- Sb2Se2Te in R-3m, +2% biaxial strain in the (0001) plane: PET-MAD-S 1.6+D3(BJ) (machine-learned potential) (remark: without LO-TO splitting) maximum zone-center phonon frequency (no LO-TO splitting) 198 cm-1
- Al2AsSb in R3m, +1% uniaxial strain along [11-20]: PET-MAD-S 1.6 (machine-learned potential) (remark: without LO-TO splitting) maximum zone-center phonon frequency (no LO-TO splitting) 353 cm-1
- ZrGeO4 in Cmmm: PBE (remark: without LO-TO splitting) maximum zone-center phonon frequency (no LO-TO splitting) 747 cm-1 [observed: ZrGeO4 (I41/a): highest zone-centre phonon = 802 cm⁻¹ (powder, Raman spectroscopy)]
- ordered In0.25Ga0.75N in Pm, ε = +2% along [010], all other strain components zero: PBE (remark: without LO-TO splitting) maximum zone-center phonon frequency (no LO-TO splitting) 644 cm-1
- CuIn2AsS2 in I-4m2: PET-MAD-S 1.6 (machine-learned potential) (remark: without LO-TO splitting) maximum zone-center phonon frequency (no LO-TO splitting) 303 cm-1
- ordered In0.75Ga0.25Te in P3m1: PET-OMAD-S+D3(BJ) (machine-learned potential) (remark: without LO-TO splitting) maximum zone-center phonon frequency (no LO-TO splitting) 245 cm-1
- ordered Cs0.5Rb0.5I in P-3m1: PBEsol (remark: without LO-TO splitting) maximum zone-center phonon frequency (no LO-TO splitting) 82 cm-1
- ordered CdS0.5Se0.5 in P-4m2: PET-MAD-S 1.6+D3(BJ) (machine-learned potential) (remark: without LO-TO splitting) maximum zone-center phonon frequency (no LO-TO splitting) 256 cm-1
- MoVAl in I4mm: PET-OMat-S (machine-learned potential) (remark: without LO-TO splitting) maximum zone-center phonon frequency (no LO-TO splitting) 350 cm-1
- ordered Ge0.25Si0.75 in C2/m, pressurized to 2 GPa: Tersoff (force field) (remark: without LO-TO splitting) maximum zone-center phonon frequency (no LO-TO splitting) 545 cm-1 [observed: Ge0.25Si0.75 (diamond-type random alloy, Fd-3m): highest zone-centre phonon = 502 cm⁻¹ (film, 300 K, Raman scattering)]
- SnSi7 in P3m1: GFN1-xTB (tight binding) (remark: without LO-TO splitting) maximum zone-center phonon frequency (no LO-TO splitting) 460 cm-1
- TaNbP2 in Imm2: r²SCAN (remark: without LO-TO splitting) maximum zone-center phonon frequency (no LO-TO splitting) 400 cm-1
- ZrMg3 in Pm-3m: PET-OMat-S (machine-learned potential) (remark: without LO-TO splitting) maximum zone-center phonon frequency (no LO-TO splitting) 255 cm-1
- delta-ZrH2 in Fm-3m: PET-OMat-S (machine-learned potential) (remark: without LO-TO splitting) maximum zone-center phonon frequency (no LO-TO splitting) 1211 cm-1
- VCr2N3 in P-6m2: SevenNet-0 (machine-learned potential) (remark: without LO-TO splitting) maximum zone-center phonon frequency (no LO-TO splitting) 683 cm-1
- CuGaO2 in Cmmm: SevenNet-l3i5 (machine-learned potential) (remark: without LO-TO splitting) maximum zone-center phonon frequency (no LO-TO splitting) 554 cm-1 [observed: CuGaO2 (rhombohedral delafossite, R-3m): highest zone-centre phonon = 729 cm⁻¹ (Raman spectroscopy)]